Formula, Symmetry, Case, Functional, Remark, Result, measured
ordered MoS1.5Se0.5, "C2/m, #12", "(100) in-plane biaxial strain of +1.6%, no out-of-plane cell relaxation", GFN1-xTB (tight binding), -, calculated direct band gap 1.556 eV, -
wurtzite indium monophosphide, -, -, DFT (PBE), -, a 4.206 Å; c-axis lattice parameter 6.901 Å; ρ 4.578 g cm⁻³; mean NN distance 2.578 Å, "InP (P63mc): a = 4.142, c = 6.801 Å (nanostructure, X-ray diffraction); InP (zincblende, F-43m): density = 4810 kg/m³ (298 K)"
ordered InSe0.875S0.125, "Pm, #6", -, r2SCAN+D3(BJ), -, harmonic average of the effective mass of holes over crystal directions 0.241 m₀, -
NbW intermetallic, "P2_1/m, #11", P = 12 GPa, PET-MAD-S 1.6 (machine-learned potential), -, V/N 16 Å3/atom, -
orthorhombic platinum monosilicide, -, -, SevenNet-l3i5 (machine-learned potential), -, V/N 15 Å3/atom, volume = 14.95 Å³/atom (diffraction)
cesium barium tin iodide (Cs2BaSnI6), "P4/m, #83", "biaxial ε∥ = -0.5%, (001) plane", PET-MAD-S 1.6 (machine-learned potential), -, V/N 51 Å3/atom, -
LaTl2, P63/mmc, -, DFT (PBEsol), -, "near-Fermi-level density of states (DOS, window half-width ≈ 0.2 eV) 0.612 states/eV per atom", -
ordered ZnS0.75Te0.25, "Cm, #8", "(001) in-plane biaxial strain of -3%, no out-of-plane cell relaxation", r2SCAN meta-GGA, doubtful, harmonic average of the effective mass of holes over crystal directions 0.374 m₀, -
tantalum niobium tungsten selenide (Ta2NbWSe8), "P2/m, #10", -, PET-MAD-S 1.6 (machine-learned potential), without LO-TO splitting, maximum zone-center phonon frequency (no LO-TO splitting) 271 cm-1, -
C5 Mo1 Si2 Ti2, "R3m, #160", "biaxial ε∥ = -0.5%, (10-10) plane", PET-MAD-S 1.6 (machine-learned potential), -, V/N 12 Å3/atom, -
niobium antimonide (Nb3Sb), "Pm-3n, #223", -, DFT (PBE), -, lowest q = 0 optical phonon frequency ν_opt (minus sign if imaginary) 100.0 cm-1, -
Ge1 S1 Se1, "P3m1, #156", -0.5% strain applied along the [1-100] axis, PBE+D3(BJ), without LO-TO splitting, maximum zone-center phonon frequency (no LO-TO splitting) 350 cm-1, -
ordered Sn0.25Si0.75, "P3m1, #156", -, DFT (PBEsol), -, V/N 23 Å3/atom, -
lead tin hafnium oxide (Pb2SnHfO6), "R3m, #160", -, SevenNet-0 (machine-learned potential), without LO-TO splitting, maximum zone-center phonon frequency (no LO-TO splitting) 751 cm-1, -
C1 N4 Si2, "Aea2, #41", -, MACE-MPA-0 (machine-learned potential), -, V/N 14 Å3/atom, -
HfZrCN, R3m, "-3.6% biaxial strain in the (10-10) plane, other dimensions held", DFT (PBE), -, "near-Fermi-level density of states (DOS, window half-width ≈ 0.2 eV) 0.225 states/eV per atom; mean Fermi speed 8.954 10⁵ m/s", -
Mo1 Re1 S2 Se2, "P-6m2, #187", -, PBE+D3(BJ), -, V/N 19 Å3/atom, -
Be3 Bi1 P1, "Pmm2, #25", -, PET-OMat-S (machine-learned potential), -, V/N 17 Å3/atom, -
Sn5Si3, P-43m, -, B3PW91, -, calculated energy gap 0.9 eV, -
Ba6 F1 In2 N1, "Fm-3m, #225", -1.2% strain applied along the [001] axis, DFT (PBEsol), -, V/N 33 Å3/atom, -
ordered Ge0.5Sn0.5O2, "Cmmm, #65", -, DFT (PBE), without LO-TO splitting, maximum zone-center phonon frequency (no LO-TO splitting) 744 cm-1, -
BaSrHfTiO6, P4/nmm, -, DFT (PBEsol), -, ρ 6.894 g cm⁻³; mean NN distance 2.147 Å; a 5.729 Å; c-axis lattice parameter 8.032 Å; average Ti-site bond length (6 nearest neighbors) 1.991 Å, -
cobalt palladium silicide (Co2PdSi6), "P-3m1, #164", -, PET-OMat-S (machine-learned potential), -, elastic stiffness constant C44 55.56 GPa, -
Pt3 S1 Se4 Te1, -, "2D slab, εxx = +1.6%, other strain components zero, x ∥ shortest lattice vector", DFT (PBEsol), doubtful, CBM depth below vacuum 4.6 eV, -